{"compound": "AgAlS2", "space_group": "P3m1", "system": "+1.5% biaxial strain in the (0001) plane", "lab value": "unstrained AgAlS2 (I-42d): band gap 3.19 eV (single crystal, 300 K, thermoreflectance)", "method": "HISS", "computed minimum vertical band gap [eV]": 3.603}
{"compound": "Au2SnTe3", "space_group": "Cmc21", "method": "r2SCAN+D3(BJ)", "remark": "doubtful: the cells may differ in a second way, such as a distortion that only some of them made, so their differences needn't come from the stated change", "formation energy from the elements [eV per atom]": -0.03}
{"compound": "CsLaSSe", "space_group": "R3m", "method": "r2SCANh", "computed band gap Eg [eV]": 3.15}
{"compound": "IrNiGe4", "space_group": "P4/mmm", "method": "GGA-PBEsol", "remark": "without LO-TO splitting", "highest Γ-point phonon frequency [cm⁻¹]": 232}
{"compound": "Y2BiSbS6", "space_group": "Pm", "method": "r2SCAN+SOC", "remark": "doubtful", "harmonic mean of the directional hole effective masses [m₀]": 0.760}
{"compound": "V3Pd4", "space_group": "P6/mmm", "method": "HSE", "average volume per atom [Å3/atom]": 14.0}
{"compound": "AgHfZn4", "space_group": "P6/mmm", "method": "rMS-RPBEl", "remark": "doubtful: it includes the strain energy of another functional's geometry", "formation energy from the elements [eV per atom]": -0.15}
{"compound": "Si2N2O", "space_group": "Cmc21", "system": "-4.5% biaxial strain in the (010) plane", "method": "PET-OMAD-S (machine-learned potential)", "average lattice thermal conductivity at 300 K [W/m-K]": 63.83, "isotropic average of the lattice thermal conductivity tensor at 300 K in the absence of isotopic disorder [W/m-K]": 64.68}
{"compound": "Al4PAsSb2", "space_group": "R3m", "method": "PET-OMAD-S (machine-learned potential)", "remark": "without LO-TO splitting", "highest Γ-point phonon frequency [cm⁻¹]": 415}
{"compound": "AlB2-type ScB2", "method": "GGA-PBEsol", "remark": "without LO-TO splitting", "highest Γ-point phonon frequency [cm⁻¹]": 775}
{"compound": "LuScZnIn", "space_group": "I4/mmm", "method": "LDA (VWN)", "remark": "doubtful: it includes the strain energy of another functional's geometry", "Sc2ZnIn–Lu2ZnIn mixing energy (P4/mmm endmembers as reference) [meV atom⁻¹]": 6.156}
{"compound": "Ti3TeO5", "space_group": "P31m", "method": "GFN1-xTB (tight binding)", "remark": "doubtful: it relaxed to a cell whose proportions differ from the given one's by over 8%", "harmonic mean of the directional hole effective masses [m₀]": 0.864}
{"compound": "AuIn", "space_group": "P4/nmm", "method": "LDA", "density of states N(E) averaged over approximately EF ± 0.4 eV [states/eV per atom]": 0.307}
{"compound": "tetragonal HfO2", "system": "-3.6% biaxial strain in the (001) plane", "lab value": "unstrained HfO2 (monoclinic, P21/c): band gap 6.0 eV (approximate)", "method": "LDA", "computed band gap Eg [eV]": 4.52}
{"compound": "InGa3P2As2", "space_group": "Pm", "method": "GGA-PBEsol", "computed minimum vertical band gap [eV]": 0.314}
{"compound": "AgCu2SiS4", "space_group": "I-42m", "method": "GGA-PBEsol", "bulk modulus B [GPa]": 87}